HSE06 predicts that hexagonal Mn6ZnSn [P-6m2, no. 187] (remark: not the ground state) has a net magnetic moment μ of 2.59 μ_B/atom.

GAM gives monoclinic VSn2S4Se2 [Cm, no. 8] (magnetic ordering: ferromagnetic) a net magnetic moment μ of 0.11 μ_B/atom.

PBEsol gives half-Heusler NiMnSb [F-43m, no. 216] (under biaxial strain of +1.5% in the (001) plane) a net magnetic moment μ of 1.33 μ_B/atom. Experimentally, unstrained NiMnSb (F-43m) has a saturation moment per atom of 1.34 μB (polycrystal, 5 K, SQUID magnetometry).

PBEsol gives cubic CrNi7 [Fm-3m, no. 225] a net magnetic moment μ of 0.59 μ_B/atom.

HSE06 gives GdLiS2 [R-3m] (on the lattice of GdInS2) a net magnetic moment μ of 1.75 μ_B/atom.

r2SCAN predicts that monoclinic UCu2P2O10 [C2/m, no. 12] (under biaxial strain of +1% in the (010) plane) has a net magnetic moment μ of 0.00 μ_B/atom.

PBEsol predicts that tetragonal TbCuAs2 [P4/nmm, no. 129] (under biaxial strain of +1.5% in the (001) plane) has a net magnetic moment μ of 1.51 μ_B/atom.

HISS predicts that hexagonal Y3FeIn5 [P-62m, no. 189] (remark: not the ground state) has a net magnetic moment μ of 0.36 μ_B/atom.

r2SCAN predicts that orthorhombic Cs2Li2RhO4 [Immm, no. 71] (under biaxial strain of +3% in the (001) plane) has a net magnetic moment μ of 0.11 μ_B/atom.

LDA predicts that monoclinic VCdI4 [C2/m, no. 12] has a net magnetic moment μ of 0.50 μ_B/atom.

r2SCAN predicts that tetragonal UMn2Ge2 [I4/mmm, no. 139] (under biaxial strain of +2.4% in the (001) plane) has a net magnetic moment μ of 2.09 μ_B/atom. When unstrained UMn2Ge2 (I4/mmm) is measured, the saturation moment per atom is 1.23 μB (single crystal, pulsed-field magnetisation along the easy c axis).

PBEsol gives TiFeSi [P63/mmc] (on the lattice of TiFeGe) (remark: doubtful) a net magnetic moment μ of 0.00 μ_B/atom.

HSE06 gives cubic MoPt3 [Pm-3m, no. 221] a net magnetic moment μ of 0.56 μ_B/atom.

r2SCAN gives rhombohedral Fe5Co2Pt [R3m, no. 160] (at the lattice parameters of Fe5Co2Ni) a net magnetic moment μ of 2.27 μ_B/atom.

PBEsol predicts that tetragonal Nd2ScNO3 [I4mm, no. 107] has a net magnetic moment μ of 0.86 μ_B/atom.

rSCAN gives cubic NiAlSn [F-43m, no. 216] (at the lattice parameters of NiAlGe) a net magnetic moment μ of 0.00 μ_B/atom.